According to HSE06, TiSr5BaO8 in P1 (dopants on nearby sites) has a calculated widest gap near the Fermi level of 4.205 eV, a calculated gap between filled and empty levels of 4.205 eV and an interaction energy of the pair (negative for attraction) of -0.108 eV.
According to r²SCAN+rVV10, a neutral Na vacancy (V_{Na}) in AgY2NaSe4 in P2/m (supercell of 32 atoms) has a calculated widest gap near the Fermi level of 1.973 eV and a calculated gap between filled and empty levels of 0.000 eV.
According to HSE06, a neutral O vacancy (V_{O}) (site 3 of 3) in Ti3GeO8 in Cmmm (supercell of 24 atoms) has a calculated widest gap near the Fermi level of 2.490 eV and a calculated gap between filled and empty levels of 2.490 eV.
At the DSH level, Ta4SrO11 in P6322 shows a calculated widest gap near the Fermi level of 6.162 eV and a calculated gap between filled and empty levels of 6.162 eV.
Experiment gives undoped Ga2PAs (alloy, F-43m) a band gap of 2.0 eV (300 K). At the PBEsol level, a neutral Ga-on-As antisite in Ga2PAs in P-4m2 (32-atom cell) (remark: doubtful) shows a calculated widest gap near the Fermi level of 0.422 eV.
When BaTiO3 (P4mm) is measured, the band gap is 3.3 eV (n-type). At the PBEsol level, Sb substituting for Ti (site 1 of 2) in hexagonal BaTiO3 in P63/mmc (1 in 6) shows a calculated widest gap near the Fermi level of 2.319 eV and a calculated gap between filled and empty levels of 0.000 eV.
Measurements on GeS2 (phase not stated) find a band gap of 3.4 eV. At the PBE0-1/3 level, GeS2 in I-42d shows a calculated widest gap near the Fermi level of 5.167 eV and a calculated gap between filled and empty levels of 5.167 eV.
According to revTPSS, AlIn2N3 in P3m1 has a calculated widest gap near the Fermi level of 0.243 eV and a calculated gap between filled and empty levels of 0.243 eV.
According to HSEsol, an atomically thin sheet of Sb2SSeTe has a calculated widest gap near the Fermi level of 0.798 eV and a calculated gap between filled and empty levels of 0.798 eV.
According to r²SCAN+D3(BJ), Nb6Mg3O11 in P-3m1 has a calculated widest gap near the Fermi level of 0.485 eV and a calculated gap between filled and empty levels of 0.485 eV.
According to HSE06, Pb4Se3Te in C2/m has a calculated widest gap near the Fermi level of 0.814 eV and a calculated gap between filled and empty levels of 0.814 eV.
At the r²SCAN+D3(BJ)-ATM level, La2GeI2 in R-3m shows a calculated widest gap near the Fermi level of 0.633 eV and a calculated gap between filled and empty levels of 0.633 eV.